Computed values

At the revTPSS level, NbMg3O4 (#65) (remark: doubtful: it includes the strain energy of another functional's geometry) shows a formation energy per atom of -2.29 eV atom⁻¹.
According to PBEsol+DMFT, GaNi2BiO6 (#146) (-1.2% biaxial strain in the (11-20) plane) has a maximum PM-phase persistent d-shell moment of 1.787 Bohr magnetons and a highest instantaneous on-site magnetic moment of the d electrons of 1.861 Bohr magnetons.
Measurements on unstrained Nb2BaO6 (C2221) find a band gap of 3.77 eV (powder, diffuse reflectance). According to TPSSh, Nb2BaO6 (#51) (-1.6% biaxial strain in the (010) plane) has a computed direct band gap of 3.343 eV.
At the LDA level, L21 GaFeCo2 shows a compression modulus of 236 GPa.